First-principles data

Within a calculation of effective masses (r2SCAN on HSE06's structure, without spin-orbit coupling), Ba<sub>4</sub>Hf<sub>3</sub>PoO<sub>12</sub> in No. 127 is found to have a distance from the holes' edge to the other spin's of 0.00 eV.
KMgSb in No. 216 was studied in r²SCAN, where its volume equals 33.6 Å³/atom. In experiments on KMgSb (P4/nmm), the volume is 31.65 Å³/atom (diffraction).
Within HSE06 with spin-orbit coupling, Bi<sub>3</sub>TeCl<sub>7</sub> in No. 156 is found to have a spin splitting at the conduction edge in HSE06 of 0.000 meV, a band gap with spin-orbit coupling in HSE06 of 2.10 eV, a spin splitting at the valence edge in HSE06 of 222 meV, a Rashba coefficient of the conduction edge in HSE06 of 0.00 eV Å, an excess of the least direct gap over the band gap with spin-orbit coupling in HSE06 of 0.41 eV and a valley splitting of the valence edge in HSE06 of 222 meV.
TbScTa<sub>2</sub>O<sub>8</sub> in No. 3 was studied in HSE (remark: 4f levels left out), where its theoretical least direct gap equals 5.92 eV.
KSbP<sub>2</sub>S<sub>6</sub> in No. 4 was studied in HSE, where its theoretical least direct gap equals 3.11 eV and its theoretical band gap with spin-orbit coupling equals 3.04 eV. When KSbP2S6 (P21) is measured, the band gap is 2.9 eV (powder, 295 K, UV-vis diffuse reflectance).
PrNi5As3 in Cmcm was studied in a learned potential, Reuss's bound at 300 K, on a structure that the potential relaxed and DFT didn't, where its Reuss bulk modulus at 300 K by a learned potential equals 141.8 GPa.
Within r2SCAN+rVV10, Ba<sub>3</sub>P<sub>4</sub> in No. 43 is found to have a mean electron effective mass of 0.81 m_e.
BiI<sub>2</sub>Cl in No. 71 was studied in r2SCAN+rVV10, where its density equals 5.32 g/cm³, its energy above competing phases equals 37 meV/atom and its cohesive energy equals 2.40 eV/atom.
arsenolite (As4O6) in Fd-3m was studied in r²SCAN, where its volume equals 17.6 Å³/atom. Measurements on it find a volume of 16.97 Å³/atom (295 K, diffraction).
Within r²SCAN, Zr<sub>6</sub>RuBi<sub>2</sub> in No. 189 is found to have a root-mean-square Fermi velocity of 2.90 10⁵ m/s and a ratio of the highest to the lowest plasma frequency of 2.39.
Within HSE, BiSI in P3m1 is found to have a theoretical least direct gap of 2.62 eV. Measurements on BiSI (Pnma) find a smallest direct gap of 1.63 eV (room-temperature photoluminescence peak).
vanadium antimonate in No. 15 (gap: G0W0) was studied in the Bethe-Salpeter equation (on r2SCAN's bands), where its binding energy of the lowest singlet exciton by the Bethe-Salpeter equation equals 0.365 eV, its height of the first bright exciton above the lowest singlet equals 0.000 meV, its separation of the lowest singlet from the first that isn't dark equals 0.000 meV, its total oscillator strength of the first bright exciton equals 2.16 per nm³, its best-polarised oscillator strength of the first bright exciton equals 6.5 per nm³ and its height of the lowest singlet exciton above the lowest triplet equals 130.0 meV.
Within linear response in PBEsol, NiAs-type PtSb in No. 194 is found to have an electron-phonon coupling λ of 0.59.
LiRhIn<sub>2</sub> in No. 225 was studied in GGA-PBEsol, where its phonon-limited resistivity at 300 K along the best direction equals 8.50 μΩ cm, its ratio of the highest to the lowest resistivity by direction equals 1.00, its phonon-limited resistivity at 77 K by Ziman's formula equals 1.63 μΩ cm, its rise of the phonon-limited resistivity with temperature at 300 K equals 0.353 % per K, its Drude lifetime of the electrons at 300 K equals 11.7 fs and its plasma energy in PBEsol equals 7.03 eV.
Within r2SCAN+rVV10, Lu<sub>2</sub>CBr<sub>2</sub> in No. 166 is found to have a mean electron mass within the layers of 0.34 mₑ.
platinum diselenide in No. 164 was studied in HSE, where its theoretical least direct gap equals 1.27 eV.
Within r2SCAN+rVV10, neodymium oxybromide in No. 129 (remark: 4f levels left out) is found to have a theoretical band gap of 4.90 eV.
ScZrPS in P4/mmm was studied in isotropic Eliashberg theory in PBEsol, where its superconducting temperature by isotropic Eliashberg theory equals 4.3 K.
BeTe in F-43m was studied in r2SCAN+rVV10 (remark: without LO-TO splitting), where its highest zone-center phonon frequency equals 462 cm-1. Experiment gives BeTe (F-43m) a highest zone-centre phonon of 461 cm⁻¹ (film, Raman scattering).
AgBe3AlS5 in No. 157 was studied in r²SCAN, where its net magnetic moment equals 0.00 μB/atom.
LiMnAs in No. 129 was studied in r2SCAN+rVV10, where its largest atomic moment equals 4.01 μB, its magnetisation equals 0.00 T and its lead of parallel spins over the best other order equals -435 meV per magnetic atom. Experimentally, LiMnAs (P4/nmm) has an ordered moment of 3.72 μB (tetragonal, antiferromagnetic, for Mn, 1.6 K, neutron powder diffraction).
Au<sub>2</sub>GeS<sub>3</sub> in No. 36 was studied in HSE, where its theoretical band gap equals 1.41 eV.
α-beryllium sulfate was studied in r²SCAN, where its volume equals 11.6 Å³/atom. Measurements on it find a volume of 11.59 Å³/atom (diffraction).
Within HSE, Zn<sub>2</sub>SeCl<sub>2</sub> in No. 119 is found to have a theoretical least direct gap of 3.65 eV.
Mo2RuB2 in P4/mbm was studied in r²SCAN, where its volume equals 11.0 Å³/atom.
BaNd2S4 in I-42d was studied in r²SCAN (remark: 4f levels left out), where its theoretical band gap equals 2.29 eV.
Cu<sub>9</sub>Ga<sub>13</sub>S<sub>24</sub> in No. 81 was studied in a calculation of effective masses (r2SCAN on HSE06+D3's structure, without spin-orbit coupling), where its hole mass in the lightest direction equals 1.88 mₑ, its hole mass in the heaviest direction equals 12.58 mₑ, its electrons' least distance to the next band, among the states near their edge equals 0.33 eV and its holes' least distance to the next band, among the states near their edge equals 0.01 eV.
KNaAl2Te4 in I422 was studied in r²SCAN, where its volume equals 31.2 Å³/atom.
Within r²SCAN, NaYTl<sub>2</sub> in No. 123 is found to have a density of 8.19 g/cm³, a cohesive energy of 2.69 eV/atom and a states at Fermi level of 0.451 per eV per atom.
Within r²SCAN, BaGaH5 in P63/m is found to have a theoretical band gap of 3.28 eV.
NaCaCd<sub>2</sub> in No. 225 was studied in GGA-PBE, where its net magnetic moment equals 0.00 μB/atom.
NbWO<sub>2</sub>Br<sub>4</sub> in No. 8 was studied in r2SCAN+rVV10, where its spin polarisation of the current, negative for the minority spin equals 0.0 %, its root-mean-square Fermi velocity equals 5.23 10⁵ m/s, its lowest plasma frequency of any direction equals 0.10 eV, its resistivity times mean free path equals 44.2 10⁻¹⁶ Ω m², its resistivity times mean free path, along the best axis equals 15.3 10⁻¹⁶ Ω m² and its highest plasma frequency equals 4.21 eV.